First-principles data

* monoclinic GeSe₄Sn (Pc, no. 7), Se_Sn⁰, 36-atom cell, from the pure elements: HSE06 E_form 2.8 eV
* BaZrN2 (P4/nmm), (100) surface, 6.2 Å film: HSE12s calculated energy band gap 1.8 eV; vs lab value: bulk BaZrN2 (P4/nmm): band gap = 1.97 eV (polycrystal, optical absorption edge)
* NiAuSnSb, (11-20) film, about 10 Å thick (on the ordered crystal's own axes), with In for the outermost Sn: HSE06 work function 4.6 eV
* Rb2PdN2O4Cl2 (Cmce), (100) surface, 7.6 Å film: LDA (remark: doubtful: it includes the strain energy of another functional's geometry) γ_surf 0.2 J/m2